First-principles data

- Co2Te3O8 (C2/c): Boltzmann equation in r2SCAN+U (remark: without scattering by spins) κ$_{lat}$ anisotropy ratio (max/min) at 300 K from BTE calculations using r2SCAN with a Hubbard U correction 1.28, smallest principal value of the r2SCAN+U lattice thermal conductivity tensor at 300 K 2.37 W/m·K, average lattice thermal conductivity at 300 K from the Boltzmann transport equation with r2SCAN+U 2.62 W/m·K
- InNSc$_{2}$ (P6$_{3}$/mmc, #194): rev-vdW-DF2 ΔE$_{f}$ -1.30 eV per atom
- LiSnAs (R-3m): r2SCAN+rVV10 current spin polarization (I$_{maj}$ − I$_{min}$)/(I$_{maj}$ + I$_{min}$) 0.00 %, rms Fermi velocity 2.53 10⁵ m/s, lowest intraband plasma frequency over all polarization directions 0.43 eV, ρλ product 547.0 10⁻¹⁶ Ω m², ρλ along the best axis 508.2 10⁻¹⁶ Ω m², resistivity × electron MFP, worst axis 645.6 10⁻¹⁶ Ω m²
- ordered PbZr$_{0.25}$Ti$_{0.75}$O$_{3}$ (I4mm, #107): Boltzmann equation in r2SCAN κ$_{L}$,max/κ$_{L}$,min at 300 K (r2SCAN, BTE) 1.65, 300 K lattice thermal conductivity (LTC) in the lowest-κ direction from r2SCAN Boltzmann transport calculations 1.43 W/m·K, mean fractional phonon linewidth at T = 300 K from r²SCAN Boltzmann transport calculations 5.60 %, isotropic average of the lattice thermal conductivity at 300 K at the r2SCAN level 2.06 W/m·K
- Fe$_{17}$Mn$_{12}$ (I$\bar{4}$3m, #217): r²SCAN crystallographic density D$_{x}$ 7.44 g cm⁻³, energy relative to competing phases 180 meV/atom, E$_{coh}$ per atom 3.89 eV per atom, D(E$_{F}$) 0.75 per eV per atom
- barium hexafluorotitanate (Fm$\bar{3}$m, #225): r2SCAN+U+rVV10 ΔE$_{f}$ -3.85 eV per atom
- Na2ZnRhO4 (P2/m): r²SCAN κ-weighted median phonon MFP (r2SCAN, BTE, 300 K) 16.1 nm, four-phonon scattering fraction for heat-carrying modes at 300 K from the Boltzmann transport equation with r2SCAN 8.5 %
- rock-salt strontium telluride (Fm$\bar{3}$m, #225): HSE06 calculated energy gap 2.49 eV [experiment: smallest direct gap 3.6 eV (optical spectroscopy)]